Calculated properties

Boltzmann equation in r2SCAN, with Te's mass set to 55 run on rock-salt BaTe (space group Fm-3m), temperature: 300, mass of: Te, mass: 55.0 finished: Tr(κph)/3 at T = 300 K from the phonon Boltzmann equation at the r2SCAN level, with one atomic species assigned a different mass = 6.17 W/mK, maximum directional κL at 300 K from the r2SCAN phonon Boltzmann transport equation with one element's mass modified = 6.17 W/mK, lattice thermal conductivity along the least conductive direction at 300 K (BTE, r2SCAN, one element's atomic mass modified) = 6.17 W/mK, lattice thermal conductivity anisotropy κ_max/κ_min at 300 K with one element's mass changed (BTE, r2SCAN) = 1.00, isotopically pure average lattice thermal conductivity at 300 K (r2SCAN, BTE, one element's mass changed) = 6.23 W/mK, r²SCAN BTE mode-averaged phonon linewidth normalized by frequency at 300 K with mass substitution on one element = 1.26 %
Boltzmann equation in PET-MAD, on a structure that the potential relaxed and DFT didn't run on forsterite (Mg2SiO4) (space group Pnma), temperature: 300, grain: 20 finished: mean phonon thermal conductivity κph at 300 K and 20 nm grain size from the Boltzmann transport equation with a machine-learned interatomic potential = 4.55 W/mK
r2SCAN+rVV10 run on trigonal Sn4Se4Br (space group P-3m1, trigonal) finished: G-modulus = 14 GPa, tensile modulus = 37 GPa
r2SCAN+U run on tetragonal Sr2CuWO6 (space group I4/m, tetragonal) finished: Λ50 (r2SCAN+U phonon BTE, 300 K) = 8.4 nm, Γ_4ph/Γ_total of heat-carrying phonons at 300 K (r2SCAN+U, BTE) = 13.0 %
r2SCANh run on monoclinic HgWO4 (space group C2/c, monoclinic) finished: cell volume per atom = 13.6 Å³/atom [experimental value: volume 13.47 Å³/atom (295 K, diffraction)]
HSE06 hybrid DFT run on Ca5Bi6O8Cl12 (space group Immm) finished: net magnetic moment μ = 0.00 Bohr magnetons per atom
r2SCAN meta-GGA run on hexagonal SrZnSn (space group P63/mmc, hexagonal) finished: G-modulus = 34 GPa, tensile modulus = 80 GPa
r2SCAN+rVV10 run on orthorhombic Y2GeAs (space group Cmcm, orthorhombic) finished: formation energy = -1.40 eV atom⁻¹
HSE06 hybrid DFT run on tetragonal Al2GeSe (space group I-42d, tetragonal) finished: computed lowest direct bandgap = 1.99 eV
r2SCAN meta-GGA run on orthorhombic CaAg2Ga(211) surface (space group Pnma, orthorhombic) finished: WF = 3.72 eV
r2SCAN meta-GGA run on Heusler ScPd2Al finished: r2SCAN electron-phonon resistivity at 300 K in the lowest-resistivity direction = 19.55 μΩ cm
r2SCAN with independent particles and HSE06's gap run on monoclinic CsTeSe3 (space group P21/c, monoclinic) finished: polarization anisotropy of the absorption onset = 0.31 eV, ε∞ (IPA) = 8.73, maximum theoretical power conversion efficiency (PCE) of a solar absorber layer 500 nm thick = 21.2 %, α(589 nm) = 13.12 per μm